lead cadmium selenide (Pb₃CdSe₄) [R3̄m] by DFT (PBEsol) => volume 27 Å³/atom
lonsdaleite (carbon) [P6₃/mmc] by r2SCAN+rVV10 => volume 6 Å³/atom [experiment: volume = 5.66 Å³/atom (diffraction)]
ordered Hf₀.₅Zr₀.₅Sn₀.₅Si₀.₅S₄ [Pmmm] by MACE-MPA-0 (machine-learned potential) => volume 22 Å³/atom
ordered HTa₀.₅Nb₀.₅O₃ [R3̄] by DFT (PBE) => volume 9 Å³/atom
HfTi3Si4 [Pm], +1% biaxial strain in the (001) plane by DFT (r2SCAN) => volume 16 Å³/atom
SnGeSi2O8 [Cmm2], +2.4% uniaxial strain along [100] by DFT (PBEsol) => volume 9 Å³/atom
Pd3Bi2Se2 [C2/m], +1% biaxial strain in the (100) plane by DFT-LDA => volume 21 Å³/atom
sinoite (disilicon dinitride oxide), -1% biaxial strain in the (100) plane by DFT (r2SCAN) => volume 12 Å³/atom [experiment: unstrained Si2N2O (Cmc21): volume = 11.82 Å³/atom (diffraction)]
ordered InSbSe₀.₅Te₂.₅ [R3m] by PBE+D3(BJ) => volume 30 Å³/atom
alabandite (manganese sulfide), at 6 GPa by SevenNet-l3i5 (machine-learned potential) (remark: not the ground state) => volume 15 Å³/atom [experiment: MnS (Fm-3m) at ambient pressure: volume = 17.82 Å³/atom (diffraction)]
magnesium selenide (MgSe₂) [P6₃/mmc] by rSCAN => volume 25 Å³/atom
ZrSi₂O₆ [C222] by DFT (PBEsol) => volume 17 Å³/atom